Simulation summary

According to r2SCAN+rVV10, SnInS2 (space group R-3m) has a cell volume per atom of 23 Å^3/atom.

According to r2SCAN+rVV10, ScOBr (space group I4/m) has a cell volume per atom of 19 Å^3/atom. In experiments on ScOBr (Pmmn), the volume is 20.36 Å³/atom (293 K, diffraction).

According to HSE06 hybrid DFT, Ga2Se3 (space group I-42d) has a cell volume per atom of 25 Å^3/atom. Measurements on Ga2Se3 (Cc) find a volume of 24.56 Å³/atom (diffraction).

At the r2SCAN+U level, CrLi2O3 (space group C2/c) shows a cell volume per atom of 8 Å^3/atom.

At the r2SCAN meta-GGA level, CaC2 (space group I4/mmm) shows a cell volume per atom of 16 Å^3/atom. Experimentally, CaC2 (P-1) has a volume of 16.32 Å³/atom (diffraction).

According to r2SCAN+rVV10, CaPbCu2SnTe4 (space group F222) has a cell volume per atom of 29 Å^3/atom.

According to HSE06 hybrid DFT, BeS (space group P63/mmc) has a cell volume per atom of 12 Å^3/atom.

At the r2SCAN+rVV10 level, Hg2SbAs (space group Pca2_1) shows a cell volume per atom of 27 Å^3/atom.